Computed values

Compound & Symmetry & Case & Functional & Remark & Work function [eV] & expt. \\
\hline
orthorhombic TiIrO4 (010) surface & Cmmm & 12.9 Å film & PBEsol & - & 5.83 & - \\
MoTe2 (molybdenum(IV) telluride) & - & Re_{Mo} in a sheet, 25% Re & PBEsol & - & 4.13 & - \\
tetragonal Hf2CN (110) surface & P4/mmm & 9.2 Å film & PBE & - & 2.75 & - \\
LiIn2 & P-3m1 & (0001) surface, 21.7 Å film & PBE & - & 4.16 & - \\
TiGeSb & - & thin film exposing the (100) face, about 7 Å thick, with Bi for the outermost Sb & PBEsol & - & 4.15 & - \\
TaMoS4 & - & two-dimensional crystal & revPBE & doubtful & 5.88 & - \\
Au2Ag & P-3m1 & (0001) surface, 21.1 Å film & PBEsol & - & 5.10 & - \\
TiSe & Pnma & (001) surface, 6.3 Å film & PBE & - & 3.99 & - \\
tetragonal Ca2CuO2Cl2 (CCOC) & I4/mmm & (100) surface, 7.7 Å film & PBEsol & - & 5.06 & - \\
rhombohedral TaS2 (tantalum(IV) sulfide) & R-3m & two-dimensional crystal, 1 layer & rSCAN & - & 5.19 & TaS2 (P63/mmc): work function = 5.6 eV \\
HfSnS2Se2 & - & two-dimensional crystal & vdW-DF-C09 & doubtful & 6.16 & - \\
L10 MnGa (110) surface & P4/mmm & 11.3 Å film & LDA & - & 4.69 & - \\